| Formula | Symmetry | Case | Theory | Result | lab value |
|---|---|---|---|---|---|
| realgar (As4S4) | - | - | HSE06 | calculated band gap 2.5 eV | band gap = 2.5 eV (realgar) |
| La5Ag3 | P4/mmm | (103) slab | r2SCAN | surface energy 0.8 J/m² | - |
| chalcopyrite-type BeSiP2 | - | - | r2SCAN | formation energy -0.5 eV per atom | - |
| BeAlSiO4(OH) | P21/c | - | r2SCAN | bulk modulus 158 GPa | bulk modulus = 159 GPa (euclase, single crystal, isothermal, pressure derivative assumed 4, static compression) |
| CaGe2O5 | Pbam | - | HSE06 | calculated least direct gap 4.88 eV | - |
| MgZrN2 | I41/amd | - | r²SCANh | volume 11 Å³ per atom | - |
| LaCu4Al | Cmmm | - | r2SCAN | calculated band gap 0.0 eV | - |
| LiC5H3O4N2·H2O | P1 | - | r2SCAN | volume 10 Å³ per atom | volume = 9.52 Å³/atom (110 K, diffraction) |
| Ta3Co3C | Fd-3m | double counting: fixed, kelvin: 600 | PBEsol+DMFT at 600 K with a fixed double counting, paramagnetic | paramagnet's gap by DMFT 0.0 eV; mass enhancement by DMFT 1.40; electronic heat capacity coefficient γ by DMFT, per formula unit 17.8 mJ/(mol K²); paramagnet's largest lasting local moment along one axis by DMFT 0.30 μB; largest instantaneous local moment along one axis by DMFT 1.50 μB | - |
| NiAs-type CrSe | - | (10-12) slab | r2SCAN | work function 4.2 eV | - |
| BaAuP | P63/mmc | - | r2SCAN | magnetic moment 0.0 μB per atom | - |
| cubic PbZrO3 | Pm-3m | (100) slab | r2SCAN | ionization energy 5.5 eV | - |
| BaCoSiO4 | P63 | - | r²SCAN+U+rVV10 | shear modulus 34 GPa; Young's modulus 89 GPa | - |
| ThAu2In | Fm-3m | - | r2SCAN | volume 23 Å³ per atom | volume = 22.09 Å³/atom (diffraction) |
| Hf3Si2 | P4/mbm | - | the RPA on formation and cohesion (on r²SCAN's orbitals) | cohesive energy by the RPA 6.33 eV per atom; formation energy by the RPA -0.733 eV per atom | - |
| SrCuSn2 | Cmcm | - | r2SCAN | bulk modulus 55 GPa | - |